Calculated properties

* Al₇MgSb₈ (F4̄3m): r2SCAN G 18 GPa, Young's modulus E 49 GPa
* Mg₂K₂Te₃ (Cmme): r2SCAN ΔH_f -1.12 eV atom⁻¹
* SrCa3 (Pm-3m): PBEsol V/N 43.2 Å3/atom
* HfSc₂O₅ (Cmcm): HSE06 V/N 13.4 Å3/atom
* Li2RhSb (F-43m): r2SCAN+rVV10 total magnetic moment per atom 0.00 Bohr magnetons per atom
* NaSr2YMg8N8 (C2/m): r2SCAN V/N 13.6 Å3/atom
* Fe₉AcSi₄ (P6₃/mmc): r2SCAN bulk modulus 125 GPa
* TiMo6S8 (P1): r2SCAN mass density 5.43 g/cc, formation energy ΔE_cp relative to the most competing phases 13 meV per atom, E_coh per atom 5.05 eV atom⁻¹
* GaOBr (Pca2₁): HSE06+D3 calculated minimum vertical gap between the valence and conduction bands 3.33 eV, calculated band-gap energy (incl. SOC) 3.22 eV, mass density 4.37 g/cc, formation energy ΔE_cp relative to the most competing phases 2 meV per atom
* Mn₅As₄ (Cmc2₁), (110) face: r2SCAN surface energy γ 0.91 J m-2
* AuBe5-type Ni₅U: r2SCAN net transport spin polarization along the majority-spin direction -13 %, minimum plasma frequency over all directions 1.83 eV, ω_p (maximum over directions) 1.83 eV, ρλ figure of merit 27.0 10⁻¹⁶ Ω m², resistivity–mean free path product along the most favorable axis 27.0 10⁻¹⁶ Ω m², (ρλ)_max (worst axis) 27.0 10⁻¹⁶ Ω m²
* Al₃CuTeS₄ (P1): derived from HSE06, and from the study of doping limits (r2SCAN, against HSE06's band edges) width of the Fermi-level window between the doping limits 0.96 eV
* HfTiO4 (I-4m2): r2SCAN ΔH_f -3.53 eV atom⁻¹; vs measured: HfTiO4 (orthorhombic alpha-PbO2 type, disordered, Pbcn): formation enthalpy -2034 kJ/mol (powder, 298 K, oxide-melt solution calorimetry with tabulated oxide enthalpies)
* Sc3Co7Ni5 (Fm-3m): r2SCAN total magnetic moment per atom 0.78 Bohr magnetons per atom
* NbSiP (P4/nmm): r2SCAN total magnetic moment per atom 0.00 Bohr magnetons per atom
* Ac₂C₂N (P4/nmm): r2SCAN+rVV10 V/N 19.9 Å3/atom
* KBaN₂H₃ (P2₁/m): G0W0 with spin-orbit coupling calculated band-gap energy 2.93 eV
* VCuTl₂Se₄ (Fddd): r2SCAN ion-clamped dielectric constant (r²SCAN) 8.76
* OsTiO₃ (R3̄): r2SCAN+U+rVV10 ΔH_f -1.87 eV atom⁻¹
* AgLiKSbSe₂S₂ (C2), (010) face: r2SCAN+rVV10 surface energy γ 0.36 J m-2
* VMn₃ON₃ (R3m): r2SCAN mass density 4.80 g/cc, formation energy ΔE_cp relative to the most competing phases 32 meV per atom, E_coh per atom 5.02 eV atom⁻¹, density of states at the Fermi energy 0.03 per eV per atom
* K2PdSb2 (Cmcm), (110) surface: r2SCAN+rVV10 workfunction 1.51 eV
* CaGd2Al4SiO12 (I41/acd): an estimate of Ce³⁺'s light (r2SCAN+U ΔSCF and a learned potential's force constants, scaled to measurement) estimated E_em (Ce³⁺, 5d→4f) 2.39 eV
* L12 FeNi3 (Pm-3m): r2SCAN largest atomic magnetic moment 3.19 μB, J_s 1.43 T, abs(P(E_F)) 58 %, lowest energy among non-FM spin configurations, referenced to FM 101 meV per magnetic atom; vs measured: ordered moment 2.75 μB (for Fe, neutron diffraction), saturation magnetisation 1.21 T (aged for maximum atomic ordering, approximate value)